Calculated properties

Crystal; Space group; Case; Theory; Result; lab value
α-Ti; P63/mmc; -; RPBE; mean atomic volume 18 Å³/atom; volume 17.66 Å³/atom (diffraction)
Ba3AlAs3; Cmce; -; PET-OMAD-S+D3(BJ) (machine-learned potential); mean atomic volume 30 Å³/atom; volume 32.33 Å³/atom (200 K, diffraction)
rutile GeO2; P42/mnm; +1.5% biaxial strain in the (001) plane; rigid-ion Morse (force field); "strain energy Es 6.210 meV/atom; average in-plane normal stress (+ tensile, − compressive) 6.803 GPa"; -
ScSbSe2Te; No. 160; -; r2SCAN+D3(BJ); mean atomic volume 27 Å³/atom; -
In2GaP3; No. 156; -; PET-OMat-S (machine-learned potential); elastic stiffness constant C44 31.26 GPa; -
Rh6PbGe; No. 187; -; WC; near-Fermi-level density of states (DOS, window half-width ≈ 0.2 eV) 0.845 states/eV per atom; -
cementite (Fe3C); -; +2% uniaxial strain along [001], other dimensions held; RPBE; net magnetization 1.5 Bohr magnetons per atom; unstrained Fe3C (cementite, Pnma): saturation moment per atom 1.2 μB (291 K, average per Fe atom at 18 C)
MnFe2; No. 65; +1.5% biaxial strain in the (001) plane; LDA; "near-Fermi-level density of states (DOS, window half-width ≈ 0.2 eV) 1.364 states/eV per atom; spin polarization ratio near the Fermi energy 48.12 %; highest spin moment of any atom 2.216 Bohr magnetons"; -